Calculated properties

InAl2NP2 (I-4m2) was studied in DFT (PBE) (remark: doubtful: the gap is so narrow that the bands may be inverted), where its me* equals 0.07 m0.
Li7TiO6 (R3) was studied in SevenNet-0 (machine-learned potential) (remark: without LO-TO splitting), where its top zone-centre optical mode equals 652 cm^-1.
Na2CoSnO4 (C2/m) (+2% biaxial strain in the (001) plane) was studied in DFT (PBE), where its net spin moment equals 0.4 μB/atom.
Within r2SCAN meta-GGA, Cu2Fe4V6O17 (Cm) is found to have a maximum local spin moment of 3.600 μ_B.
Within DFT (PBE), La2Al2I (P63/mmc) (on the lattice of La2Ru2I) is found to have a mean NN distance of 2.981 angstrom and an average distance from the Al site to its 3 nearest neighbors of 2.514 angstrom.
Within WC, CuSe (F-43m) is found to have a calculated Eg of 0.0 eV.
Within revTPSS, HfGeO4 (P-421m) is found to have a me* of 0.38 m0.
Within r2SCAN meta-GGA, TlO4I (F-43m) is found to have a calculated lowest direct band-gap energy E_dir of 3.143 eV.
Within PBE+D3(BJ), CsLuC2O6 (C2/c) (at 20 GPa) (remark: doubtful) is found to have a harmonic mean of the directional hole effective masses of 2.729 m0.
Within DFT-LDA, RbSO2F (P21/m) is found to have a harmonic mean of the directional hole effective masses of 3.679 m0.
Within DFT (PBE), Pb5Sn2S5Se2 (R3m) (+1.5% biaxial strain in the (10-10) plane) is found to have a strain energy Es of 3.159 meV per atom and an average in-plane stress (σxx + σyy)/2 (tensile > 0) of 1.257 GPa.
A sheet of WTiTe4 was studied in r2SCAN meta-GGA, where its mean NN distance equals 2.741 angstrom, its height difference Δz between the highest and lowest atoms equals 4.039 angstrom, its unit cell dimension a equals 3.471 angstrom, its lattice constant b equals 6.609 angstrom and its average distance from the Ti site to its 8 nearest neighbors equals 2.866 angstrom.
Within PET-MAD-S 1.6 (machine-learned potential), YAlN2 (R-3m) is found to have a V/N of 11 Å3/atom.
Mg7MnAs4 (P-42m) (at 3 GPa) was studied in SevenNet-0 (machine-learned potential) (remark: doubtful: it relaxed to a cell whose proportions differ from the given one's by over 8%), where its V/N equals 21 Å3/atom.
MgHfHg6 (P-6m2) (-0.75% uniaxial strain along [0001]) was studied in DFT (PBE), where its calculated Eg equals 0.0 eV.
Within HSE06@PBE, Na4B2O5 (C2/c) (-1% biaxial strain in the (100) plane) is found to have a calculated lowest direct band-gap energy E_dir of 5.503 eV.
BaFeO3 (Pm-3m) was studied in r2SCAN meta-GGA, where its net spin moment equals 0.8 μB/atom. Measurements on BaFeO3 (Pm-3m) find a saturation moment per atom of 0.7 μB (cubic perovskite, powder, in a saturating field, magnetisation).
TaWMo6 (Pm) was studied in DFT (PBEsol), where its average DOS within approximately ±0.2 eV of the Fermi level equals 0.551 states/eV per atom.
wurtzite AlN (+3.6% uniaxial strain along [11-20], other dimensions held) was studied in WC, where its strain energy Es equals 15.18 meV per atom and its tension-positive uniaxial stress equals 12.45 GPa.
Within GW (G0W0 from PBE), w-BAs is found to have a calculated lowest direct band-gap energy E_dir of 2.751 eV. As measured, BAs (F-43m) has a smallest direct gap of 4.12 eV (298 K, ellipsometry).
ordered Ta0.75Nb0.25NO (Cm) (+2% biaxial strain in the (001) plane) was studied in vdW-DF-C09, where its strain energy Es equals 15.38 meV per atom and its average in-plane stress (σxx + σyy)/2 (tensile > 0) equals 8.925 GPa.
Zr6TaNi6B8 (P6/m) was studied in DFT (PBE), where its maximum local spin moment equals 0.000 μ_B.
Within r2SCAN+rVV10, CrB2 (P63/mmc) (on the lattice of WB2) is found to have an average DOS within approximately ±0.4 eV of the Fermi level of 0.482 states/eV per atom, a Hill shear modulus of 159.1 GPa, an E_Hill of 345.4 GPa, an elastic modulus C11 of 404.6 GPa, an elastic modulus C12 of 37.48 GPa and an elastic modulus C13 of 12.47 GPa. Experiment gives unstrained CrB2 (P6/mmm) a shear modulus of 175 GPa (single crystal, 300 K, rectangular parallelepiped resonance) and a Young's modulus of 540 GPa.
SnZnS2 (P-6m2) was studied in rVV10, where its V/N equals 28 Å3/atom.